Computed values

γ-indium(II) selenide by vdW-DF3-opt2 → volume 29.5 Å³/atom
pyrite-type rhodium diselenide by HSEsol → volume 17.5 Å³/atom; vs experiment: volume = 17.84 Å³/atom (diffraction)
CsLaP4O12 (P21) by LAK → volume 16.5 Å³/atom; vs experiment: volume = 16.23 Å³/atom (293 K, diffraction)
orthorhombic molybdenum hemicarbide by vdW-DF3-opt2 → volume 12.4 Å³/atom
CdSc2S4 thiospinel by DFT (LDA) → volume 21.0 Å³/atom
double perovskite Cs2TlAgBr6 by optB88-vdW → volume 34.8 Å³/atom
wolframite-type magnesium tungsten oxide (P2/c) by B3LYP → volume 11.2 Å³/atom; vs experiment: volume = 10.98 Å³/atom (diffraction)
KBaB5O9 (P21/c) by AM05 → volume 12.7 Å³/atom; vs experiment: volume = 12.29 Å³/atom (296 K, diffraction)